At the DFT-r2SCAN level, FePdB2 in Amm2 shows a theoretical band gap of 0.00 eV.
According to AM05, Hf3TiB4 in Cmmm has a volume of 13.1 Å^3/atom.
At the MACE-MPA-0 (machine-learned potential) level, Pb2ZrSnO6 in P4mm shows a volume of 14.8 Å^3/atom.
According to r2SCAN+rVV10, a two-dimensional structure of PtMoSeTe3 has a N(E) within ~0.2 eV of EF of 0.636 states/eV per atom.
At the MS2 level, YTaO4 in I-4m2 shows a theoretical band gap of 2.79 eV. When YTaO4 (phase not stated) is measured, the optical gap is 5.1 eV (absorbance spectrum).
At the r2SCAN+rVV10 level, TaSbSe5 in I4mm shows a theoretical band gap of 0.00 eV.
According to DFT-r2SCAN, MoAl5 in P6322 (uniaxial strain ε = -1% along [0001]) has a length of lattice vector a of 4.879 Å, a cell parameter along the c axis of 8.737 Å, a D_calc of 4.257 g/cm3, an average nearest-neighbour interatomic distance of 2.721 Å, a shortest Mo–neighbor distance in the first coordination shell of 2.718 Å and a largest Mo–ligand distance in the first coordination shell of 2.817 Å. In the lab, unstrained MoAl5 (P6322) shows a = 4.912, c = 8.86 Å (diffraction). In the lab, unstrained MoAl5 (phase not stated) shows a density of 3.981 g/cm³ (X-ray).
At the SevenNet-0 (machine-learned potential) level, HgZnSTe in P3m1 (at 1.5 GPa) (remark: without LO-TO splitting) shows an ω_max(Γ) of 259 cm-1.
According to PBE+D3(BJ), Ga4PN2Sb in I-42m has a c33 of 131.7 GPa, a c44 of 59.33 GPa, a ν_VRH of 0.335, a Vickers hardness (empirical model) of 5.277 GPa, a longitudinal wave velocity of the polycrystalline aggregate of 5.064 km/s and a polycrystalline shear wave velocity of 2.523 km/s.
According to AM05, LaZnSn in Ima2 has a formation energy per atom of -0.50 eV per atom.
At the DFT-PBE level, Sr2RuNbO6 in P4/mmm shows a N(E) within ~0.2 eV of EF of 0.246 states/eV per atom and a maximum spin magnetic moment on a single atom of 0.881 μ_B.
According to GW (G0W0@PBE), MgO has a theoretical band gap of 6.84 eV. Measurements on it find a band gap of 7.8 eV.
According to PET-MAD-S 1.6 (machine-learned potential), Al3SbAs2 in I-4m2 has a volume of 25.0 Å^3/atom.
At the rev-vdW-DF2 level, In2GaAl3P2N4 in P1 ((001) biaxial strain, ε∥ = +3.6%, ε⊥ = 0) shows an electron effective mass m* of 0.12 m_0.
According to PW91, PbSiAs2 in R3m (in the PbSiSb2 lattice) has a theoretical band gap of 0.00 eV.
According to DFT (LDA), TaNbP2 in C2/m has a volume of 15.8 Å^3/atom.
At the DFT-PBEsol level, MnCoPdNi in Pmmm shows a largest Co–ligand distance in the first coordination shell of 2.578 Å.
At the DFT-r2SCAN level, In3GaP2As2 in Cm shows a length of lattice vector a of 13.81 Å, a length of lattice vector b of 4.165 Å, a cell parameter along the c axis of 7.232 Å, a D_calc of 5.075 g/cm3, an average nearest-neighbour interatomic distance of 2.485 Å and a lattice angle β of the conventional cell of 99.93 degrees.
According to DFT-PBEsol, rock-salt NaBr has a theoretical smallest valence-to-conduction band gap at the same k-point of 4.059 eV. In the lab, it shows a band gap of 7.5 eV (NaCl structure, approximate value).
According to MEAM (force field), wurtzite SiC (biaxially strained by +1.2% in the (10-10) plane) has a softest optical mode frequency at q = 0 (negative if unstable) of 267.5 cm-1.
According to AM05, Ta2Nb2CN3 in P-6m2 (biaxially strained by -0.8% in the (0001) plane) has a theoretical band gap of 0.00 eV.
At the rVV10 level, pyrite-type PdSe2 (biaxially strained by +4.5% in the (001) plane) shows a D_calc of 6.629 g/cm3, an average nearest-neighbour interatomic distance of 2.495 Å, a shortest Se–neighbor distance in the first coordination shell of 2.457 Å, a largest Se–ligand distance in the first coordination shell of 2.774 Å and an out-of-plane strain normal to (001) of -4.610 %. Experiment gives unstrained PdSe2 (distorted pyrite-type orthorhombic, Pbca) a density of 6.77 g/cm³.
According to HSE06@PBE, Al4Te2SeS in Cm has a theoretical smallest valence-to-conduction band gap at the same k-point of 1.802 eV.
According to DFT-PBEsol, In3AlSe4 in I-42m has a length of lattice vector a of 7.948 Å, a cell parameter along the c axis of 6.489 Å, a D_calc of 5.569 g/cm3 and an average nearest-neighbour interatomic distance of 2.654 Å.